DFT results

CsHgAlCl6 (P312) by SCAN (remark: doubtful) -> hole mass (harmonic mean over directions) 5.202 m_e
CaIrO3-type magnesium metasilicate, -1.2% uniaxial deformation along [100] by rigid-ion Morse (force field) -> energy relative to the unstrained cell 1.693 meV/atom, uniaxial stress, positive in tension -5.307 GPa
ordered Ge1.5Si1.5C2 (Imm2) by OFR2 (remark: doubtful: it includes the strain energy of another functional's geometry) -> energy of formation 0.30 eV/atom
CuAu-ordered copper indium sulfide by PET-OMat-S (machine-learned potential) -> volume 21.7 Å³/atom; vs experimental value: CuInS2 (I-42d): volume 21.22 Å³/atom (diffraction)
indium bismuthide (InBi) (P4/nmm), +1.5% biaxial strain parallel to (100) by GGA-PBEsol -> calculated band gap 0.00 eV
rock-salt SrO (Fm-3m) by DD-r²SCANH -> calculated smallest direct gap 5.988 eV; vs experimental value: smallest direct gap 5.79 eV (NaCl type, single crystal, 2 K, direct gap at X point)
Mo3ZrS7Te (Pm) by r²SCAN+D3(BJ) -> volume 19.8 Å³/atom
Tl2PbGe2Te4 (C2/m) by r²SCAN -> density 7.224 g/cm³, mean distance to the nearest neighbour 2.953 Å, lattice constant a 17.68 Å, lattice constant b 4.223 Å, lattice constant c 8.953 Å, β of the conventional cell 119.0 °
TaRh5 (Cmmm), +1% biaxial strain parallel to (010), zero out-of-plane strain by HSE -> density of states within about 0.2 eV of the Fermi level 0.499 states/eV per atom, energy relative to the unstrained cell 5.519 meV/atom, mean in-plane stress, positive in tension 6.099 GPa
LaNd2SnO (P4/mmm) by r²SCAN (remark: doubtful: the cells may be in different spin or electronic states, so their differences needn't come from the stated change) -> net moment 1.64 μB/atom
YSc2Al2N5 (R3m) by r²SCAN -> volume 10.8 Å³/atom
Ta5WV4 (P4/mmm) by HISS -> volume 15.9 Å³/atom